{"compound": "YFe2C2", "space_group": "Fddd", "method": "DFT (PBE)", "highest spin magnetic moment among all atomic sites [μ_B]": 0.000}
{"compound": "FeCoPtNi", "space_group": "Pmmm, orthorhombic", "system": "uniaxially strained by -1.5% along [010], zero transverse strain", "method": "DFT (PBEsol)", "highest spin magnetic moment among all atomic sites [μ_B]": 2.822, "axial stress under uniaxial loading (tensile positive) [GPa]": -5.029}
{"compound": "Hf2TiVO8", "space_group": "Cm", "system": "-1.5% uniaxial strain along [001]", "method": "DFT (PBEsol)", "highest spin magnetic moment among all atomic sites [μ_B]": 0.915, "total energy per atom referenced to zero strain [meV per atom]": 1.838, "axial stress under uniaxial loading (tensile positive) [GPa]": -2.786}
{"compound": "inverse trirutile Mn2TeO6", "space_group": "P42/mnm, tetragonal", "method": "DFT (PBEsol)", "highest spin magnetic moment among all atomic sites [μ_B]": 2.890}
{"compound": "SnGeRhVTe6", "system": "isolated sheet, biaxial in-plane strain ε = +1.2%", "method": "r2SCAN meta-GGA", "highest spin magnetic moment among all atomic sites [μ_B]": 1.891}
{"compound": "Cd2V3NiO8", "space_group": "P-1, triclinic", "method": "PBE+U", "highest spin magnetic moment among all atomic sites [μ_B]": 1.900}
{"compound": "cubic elpasolite Cs2KCrF6", "method": "PBE+U", "highest spin magnetic moment among all atomic sites [μ_B]": 2.910}
{"compound": "MnFeAs", "space_group": "P-62m, hexagonal", "system": "-3% isotropic strain within the (10-10) plane", "method": "DFT (PBE)", "highest spin magnetic moment among all atomic sites [μ_B]": 2.986, "total energy per atom referenced to zero strain [meV per atom]": 20.38, "avg. in-plane stress (+ = tension) [GPa]": -8.582, "experimental value": "unstrained MnFeAs (Cu2Sb type, P4/nmm): ordered moment = 3.6 μB (for Mn, M(II) site, mainly Mn)"}
{"compound": "Co4GaAlO7", "space_group": "P63/mmc, hexagonal", "method": "PBE+U", "highest spin magnetic moment among all atomic sites [μ_B]": 2.670}
{"compound": "Cr3Ni9O16", "space_group": "P-4m2", "method": "PBE+U", "highest spin magnetic moment among all atomic sites [μ_B]": 2.040}
{"compound": "NaFeO2", "space_group": "C2/m, monoclinic", "system": "-2% isotropic strain within the (001) plane", "method": "r2SCAN meta-GGA", "highest spin magnetic moment among all atomic sites [μ_B]": 4.045, "experimental value": "unstrained NaFeO2 (β, Pna21): ordered moment = 4.2 μB (for Fe, 290 K)"}
{"compound": "La3Al5CrO14", "space_group": "C2, monoclinic", "method": "PBE+U", "highest spin magnetic moment among all atomic sites [μ_B]": 2.120}
{"compound": "NiPSe3", "space_group": "R3, rhombohedral", "system": "(0001) in-plane biaxial strain of +1.5%, no out-of-plane cell relaxation", "method": "DFT-LDA", "highest spin magnetic moment among all atomic sites [μ_B]": 0.931}
{"compound": "GdGa2AlO6", "space_group": "R3, rhombohedral", "system": "uniaxially strained by +1.5% along [0001]", "method": "HSE06 hybrid DFT", "highest spin magnetic moment among all atomic sites [μ_B]": 6.844}
{"compound": "KNaFeF4", "space_group": "I4mm, tetragonal", "method": "vdW-DF2", "highest spin magnetic moment among all atomic sites [μ_B]": 3.537}
{"compound": "VSO3F", "space_group": "P21/c", "method": "r2SCAN meta-GGA", "highest spin magnetic moment among all atomic sites [μ_B]": 1.880}
{"compound": "BiNi6PO12", "space_group": "F-43m", "method": "r2SCAN meta-GGA", "highest spin magnetic moment among all atomic sites [μ_B]": 1.480}
{"compound": "AgCrTe2", "space_group": "R3m, rhombohedral", "system": "+3% isotropic strain within the (0001) plane", "method": "DFT-LDA", "highest spin magnetic moment among all atomic sites [μ_B]": 3.509, "total energy per atom referenced to zero strain [meV per atom]": 9.437, "avg. in-plane stress (+ = tension) [GPa]": 2.007}
{"compound": "Ba3IrMn2O9", "space_group": "R3m", "method": "DFT (PBE)", "highest spin magnetic moment among all atomic sites [μ_B]": 2.506}
{"compound": "B2 BeCo", "method": "HSE06 hybrid DFT", "highest spin magnetic moment among all atomic sites [μ_B]": 0.014}
{"compound": "KRbMn2F6", "space_group": "Fm-3m, cubic", "system": "+0.75% isotropic strain within the (001) plane", "method": "DFT (PBEsol)", "highest spin magnetic moment among all atomic sites [μ_B]": 4.852}
{"compound": "SrCr2Ta2O9", "space_group": "Aea2", "method": "r2SCAN meta-GGA", "highest spin magnetic moment among all atomic sites [μ_B]": 2.920}
{"compound": "Na3MnTlIn", "space_group": "C2221, orthorhombic", "method": "DFT (PBE)", "highest spin magnetic moment among all atomic sites [μ_B]": 3.800}
{"compound": "NiTa2O6", "space_group": "P42/mnm", "system": "spins ferromagnetic", "method": "PBEsol+U", "highest spin magnetic moment among all atomic sites [μ_B]": 1.714, "experimental value": "NiTa2O6 (P42/mnm): ordered moment = 1.93 μB (for Ni, at 2 K, by neutron diffraction, on a powder)"}